According to DFT (r2SCAN), BaOsN3 in Pmc21 has a D(E) averaged from about 0.2 eV below to about 0.2 eV above E_F of 0.173 states/eV per atom. According to DFT-PBEsol, Nb3Co4Al in P4/mmm has a D(E) averaged from about 0.2 eV below to about 0.2 eV above E_F of 0.673 states/eV per atom. At the N12 level, MoMnNi6 intermetallic in P-6m2, hexagonal shows a D(E) averaged from about 0.2 eV below to about 0.2 eV above E_F of 0.952 states/eV per atom, a spin polarization P close to the Fermi level of 15.17 % and a highest spin magnetic moment among all atomic sites of 3.294 Bohr magnetons. At the rev-vdW-DF2 level, Hf3B2N in P-3m1 (-1.2% uniaxial strain along [0001]) shows a D(E) averaged from about 0.2 eV below to about 0.2 eV above E_F of 0.260 states/eV per atom. At the SCAN+rVV10 level, Nb4Ni3Rh intermetallic in Pmmm, orthorhombic shows a D(E) averaged from about 0.2 eV below to about 0.2 eV above E_F of 0.842 states/eV per atom. According to DFT-PBEsol, BaPbAu2As2 in P-3m1 has a D(E) averaged from about 0.2 eV below to about 0.2 eV above E_F of 0.155 states/eV per atom. According to DFT (LDA), Ca2AlGaN2 in P4mm (remark: doubtful: the k-mesh, or the interpolation on it, may be too coarse) has a D(E) averaged from about 0.2 eV below to about 0.2 eV above E_F of 0.145 states/eV per atom. At the AM05 level, molybdenum diphosphide (MoP2) in Cmc21, orthorhombic (+1.6% biaxial strain parallel to (001)) shows a D(E) averaged from about 0.2 eV below to about 0.2 eV above E_F of 0.189 states/eV per atom. According to LDA (VWN), lanthanum titanium platinum germanide (LaTiPt2Ge2) in P-3m1, trigonal has a D(E) averaged from about 0.2 eV below to about 0.2 eV above E_F of 0.657 states/eV per atom. According to DFT-PBEsol, Pt7Li3 intermetallic in C2/m, monoclinic has a D(E) averaged from about 0.2 eV below to about 0.2 eV above E_F of 0.625 states/eV per atom. At the DFT-PBEsol level, SrLa2Cu3Ag3 intermetallic in P-62m, hexagonal (uniaxially strained by +1.6% along [11-20], zero transverse strain) shows a D(E) averaged from about 0.2 eV below to about 0.2 eV above E_F of 0.660 states/eV per atom, an elastic strain energy of 1.662 meV/atom and a tension-positive uniaxial stress of 1.540 GPa. At the optB88-vdW level, nickel germanide (Ni2Ge3) in C2/c, monoclinic shows a D(E) averaged from about 0.2 eV below to about 0.2 eV above E_F of 0.376 states/eV per atom. At the optB86b-vdW level, BaCdBiBr in P4/nmm shows a D(E) averaged from about 0.2 eV below to about 0.2 eV above E_F of 0.146 states/eV per atom. At the DFT-PBEsol level, Ba3Ga2Ge2 in Immm (+2.4% biaxial strain in the (001) plane, other dimensions held) shows a D(E) averaged from about 0.2 eV below to about 0.2 eV above E_F of 0.402 states/eV per atom, an elastic strain energy of 9.145 meV/atom and a ⟨σ_∥⟩ (tension positive) of 1.953 GPa. At the TM level, MAX-phase CGaMo2 (uniaxially strained by +1.5% along [11-20], zero transverse strain) (remark: doubtful: the cell isn't fully relaxed) shows a D(E) averaged from about 0.2 eV below to about 0.2 eV above E_F of 0.581 states/eV per atom, an elastic strain energy of 3.503 meV/atom and a tension-positive uniaxial stress of 4.800 GPa. According to MS2, B19 AuTi martensite (uniaxially strained by +1.5% along [010]) has a D(E) averaged from about 0.2 eV below to about 0.2 eV above E_F of 0.804 states/eV per atom, a mean Fermi velocity ⟨v_F⟩ of 3.419 10⁵ m/s, a spin polarization P close to the Fermi level of 7.33 % and a highest spin magnetic moment among all atomic sites of 0.905 Bohr magnetons. In experiments on unstrained AuTi (orthorhombic Pmma), the ordered moment is 0.15 μB (for Ti, neutron diffraction). According to WC, Nb2Ru intermetallic in P-3m1, trigonal has a D(E) averaged from about 0.2 eV below to about 0.2 eV above E_F of 0.492 states/eV per atom. At the DFT-PBEsol level, ordered CoSi0.5Ge0.5 in Cm, monoclinic (uniaxially strained by +1.6% along [001]) shows a D(E) averaged from about 0.2 eV below to about 0.2 eV above E_F of 0.533 states/eV per atom, an elastic strain energy of 2.727 meV/atom and a tension-positive uniaxial stress of 4.519 GPa. According to DFT (r2SCAN), Y2AgCd in P4/mmm (+3.6% biaxial strain in the (001) plane, other dimensions held) has a D(E) averaged from about 0.2 eV below to about 0.2 eV above E_F of 0.719 states/eV per atom, a mean Fermi velocity ⟨v_F⟩ of 4.076 10⁵ m/s, an elastic strain energy of 27.66 meV/atom and a ⟨σ_∥⟩ (tension positive) of 4.627 GPa. At the r2SCAN+rVV10 level, Pd2CuSn intermetallic in Fm-3m, cubic (in the unit cell of Ni2CuSn) shows a D(E) averaged from about 0.2 eV below to about 0.2 eV above E_F of 0.308 states/eV per atom and a mean Fermi velocity ⟨v_F⟩ of 10.86 10⁵ m/s. According to AM05, Co7Al intermetallic in Fm-3m, cubic (+2.25% biaxial strain parallel to (001)) has a D(E) averaged from about 0.2 eV below to about 0.2 eV above E_F of 1.462 states/eV per atom, a spin polarization P close to the Fermi level of -54.03 %, a highest spin magnetic moment among all atomic sites of 1.405 Bohr magnetons, an elastic strain energy of 7.318 meV/atom and a ⟨σ_∥⟩ (tension positive) of 4.369 GPa. According to WC, Ba2CuF2O2 in I4/mmm, tetragonal (2 GPa) has a D(E) averaged from about 0.2 eV below to about 0.2 eV above E_F of 0.107 states/eV per atom. According to DFT (LDA), Sn4Pb intermetallic in P-3m1, trigonal has a D(E) averaged from about 0.2 eV below to about 0.2 eV above E_F of 0.526 states/eV per atom. At the vdW-DF-C09 level, Mg4LaGe3 in P4/mmm shows a D(E) averaged from about 0.2 eV below to about 0.2 eV above E_F of 0.345 states/eV per atom.